Simulation summary

WMo (space group Cmme, no. 67), (001) in-plane biaxial strain of +0.8% by SevenNet-0 (machine-learned potential) (remark: without LO-TO splitting) => top optical phonon 156 cm-1
1T-titanium ditelluride by rev-vdW-DF2 (remark: without LO-TO splitting) => top optical phonon 267 cm-1
cubic scandium nitride by PET-OMat-S (machine-learned potential) (remark: without LO-TO splitting) => top optical phonon 278 cm-1; vs lab value: ScN (Fm-3m): highest zone-centre phonon = 340.7 cm⁻¹ (film, spectroscopic ellipsometry)
iridium oxide (space group P42/mnm, no. 136) by DFT-r2SCAN (remark: without LO-TO splitting) => top optical phonon 755 cm-1; vs lab value: highest zone-centre phonon = 752 cm⁻¹ (rutile, Raman scattering)
LiSbTe2 (space group P-3m1, no. 164), uniaxial strain ε = -2% along [0001] by MACE-MPA-0 (machine-learned potential) (remark: without LO-TO splitting) => top optical phonon 216 cm-1
CrTiSiN (space group R3m, no. 160) by MACE-MPA-0 (machine-learned potential) (remark: without LO-TO splitting) => top optical phonon 347 cm-1
NbNiSi (space group F-43m, no. 216) by PET-OMat-S (machine-learned potential) (remark: without LO-TO splitting) => top optical phonon 297 cm-1
ScYAl2O6 (space group P-3m1, no. 164) by DFT-PBE (remark: without LO-TO splitting) => top optical phonon 792 cm-1
AgAl7 (space group Pmmm) by MACE-MPA-0 (machine-learned potential) (remark: without LO-TO splitting) => top optical phonon 257 cm-1
Ag2In2IClBr2 (space group P4mm, no. 99) by DFT-r2SCAN (remark: without LO-TO splitting) => top optical phonon 165 cm-1
CdZnAsI (space group P3m1, no. 156) by PBE+D3(BJ) (remark: without LO-TO splitting) => top optical phonon 248 cm-1
Ru2IrAg (space group Pmm2, no. 25) by PET-OMAD-S (machine-learned potential) (remark: without LO-TO splitting) => top optical phonon 251 cm-1